First-principles data

Formula; Space group; Case; Functional; Remark; Volume [Å³ per atom]; experiment
BiGaO₃; Cm; -; r2SCAN; -; 13.0; -
ordered In₀.₂₅Ga₀.₇₅N; R3m; -; r2SCAN; -; 12.4; -
GaVO₄ (gallium orthovanadate); I4̄; at p = 6 GPa; HSE06; -; 13.5; -
Ir (iridium); -; under uniaxial strain of +1.6% in the [110] direction; vdW-DF-cx; -; 14.3; unstrained Ir (Fm-3m): volume 14.15 Å³/atom (diffraction)
HfS₂ (hafnium(IV) sulfide); R3̄m; -; rev-vdW-DF2; -; 22.7; -
SrCaMgN₆C₆O₆; R3; -; r2SCAN; -; 10.3; -
Ti3ZnCu2Ga6; C2/m; -; r2SCAN; -; 14.4; -
VP (vanadium monophosphide); Pnma; -; PET-MAD-S 1.6 (machine-learned potential); -; 13.2; VP (P63/mmc): volume 13.62 Å³/atom (diffraction)
K3Br2Cl; Cmcm; -; SevenNet-l3i5 (machine-learned potential); -; 36.6; -
AlB2-type hafnium diboride; P6/mmm; under uniaxial strain of +2% in the [11̄00] direction; rVV10; -; 10.2; unstrained HfB2 (P6/mmm): volume 9.90 Å³/atom (diffraction)
full-Heusler NbRu₂Ga; -; -; AM05+SOC; -; 14.3; -
Cd₃Hg₃Se₅Te; P3m1; biaxially strained by -1% in the (101̄0) plane; N12; -; 29.7; -
Cu₂YBiO₆; R3; -; r2SCAN+rVV10; doubtful; 11.0; -
ordered InP₀.₅As₀.₂₅Sb₀.₂₅; P3m1; -; PBEsol; -; 28.3; -
BaNbP₂O₈; C2/m; -; MACE-MPA-0 (machine-learned potential); -; 15.4; -
CrGeS2; R-3m; -; MACE-MPA-0 (machine-learned potential); not the ground state; 18.7; -
HgBe3S3Se; R3m; -; PBEsol; -; 17.2; -
BaCdSe₂O₆; R3̄; -; r2SCAN; -; 16.4; BaCdSe2O6 (Pnma): volume 16.10 Å³/atom (273 K, diffraction)
Ni₇Cu; Fm3̄m; -; r2SCAN+rVV10; -; 10.5; -
Ga₃AlN₃As; Cm; -; PBEsol; -; 13.5; -
InGaZnO₄ (indium gallium zinc oxide); R3m; -; r2SCAN+D3(BJ)-ATM; -; 11.6; -
HfO2; P42/nmc; +1.2% biaxial strain in the (100) plane; PET-MAD-S 1.6+D3(BJ) (machine-learned potential); -; 11.2; unstrained HfO2 (P21/c): volume 11.53 Å³/atom (diffraction)
Sn₃SSeTe; I4mm; -; HSE06; -; 28.6; -
CuYSn; P6₃mc; -; PBEsol; -; 20.8; -
TaPdGe; P6̄m2; -; PBEsol; -; 15.4; -
Mg₃Co₂Cu; Cmmm; -; PBEsol; -; 13.8; -
Li₂AcAlSe₃S; Cm; -; r2SCAN; -; 23.3; -
CsH2I; Pmmn; +1.6% biaxial strain in the (001) plane; LDA; -; 28.0; -
Zr2PdAs3; P-4m2; -; HISS; -; 18.6; -
Rb₂LaBiS₄; P2/m; -; PET-OMAD-S (machine-learned potential); -; 28.9; -
TaPt; Pmma; -; optB88-vdW; -; 16.5; -
ScPt2Ga; I-4m2; -; BEEF-vdW; -; 16.6; -